Simulation summary

Task: estimate the r2SCAN+rVV10 result for PbGe2Si5 (Pmm2).
Answer: volume per atom 23 Å³/atom

Q: What does GFN1-xTB (tight binding) give for CGeSn<sub>8</sub> (R3m, no. 160) (at 1.5 GPa)?
A: The volume per atom is 27 Å³/atom.

Q: What does vdW-DF2 give for epsilon-Fe<sub>3</sub>N (parallel (FM) spin order)?
A: The volume per atom is 11 Å³/atom.
As measured, Fe3N (P6322) has a volume of 10.58 Å³/atom (diffraction).

Task: estimate the rVV10 result for C<sub>10</sub>H<sub>12</sub>P<sub>2</sub>O<sub>4</sub> (P-1, no. 2) (at 0.5 GPa).
Answer: volume per atom 10 Å³/atom